Au4CuSn4 in I-42m by r2SCAN -> formation energy from the elements -0.06 eV/atom
Cs2AgGeBr5Cl in I4mm by r2SCAN -> volume 31.6 Å³ per atom
Sc2TaC2 in C2/c by r2SCAN+SOC -> formation energy from the elements -0.78 eV/atom
In₅GaAlSb₇ in R3m, No. 160 by PET-MAD-S 1.6 (machine-learned potential) -> formation energy from the elements -0.02 eV/atom
ordered Mg₀.₅Zn₀.₅O in C2/m, No. 12, +1.5% biaxial strain in the (001) plane by rigid-ion Morse (force field) -> volume 9.5 Å³ per atom
NiCo₆Ge in P6̄m2, No. 187, -0.75% biaxial strain in the (0001) plane by vdW-DF2 -> electronic DOS in a window of about ±0.2 eV centered on the Fermi energy 1.306 states/eV per atom, spin polarization around the Fermi energy -71.51 %, maximum site-projected spin moment 1.511 Bohr magnetons, strain energy 1.272 meV per atom, average in-plane stress (σ_xx + σ_yy)/2 (tensile > 0) -2.385 GPa
nickeline (NiAs) by r2SCAN -> unit-cell parameter a 3.602 angstrom, c-axis length 5.009 angstrom, ρ 7.886 g/cm3, mean nearest-neighbor separation 2.427 angstrom, minimum first-shell coordination distance d_min of As 2.427 angstrom, maximum first-shell bond length around arsenic 2.427 angstrom; vs experiment: a = 3.61, c = 5.02 Å (NiAs type), density = 7.784 g/cm³ (niccolite, specific gravity)
NaH₆PO₆ in P2₁2₁2₁, No. 19, at 7.5 GPa by PBEsol -> volume 7.8 Å³ per atom; vs experiment: NaH6PO6 (P212121) at ambient pressure: volume = 9.77 Å³/atom (diffraction)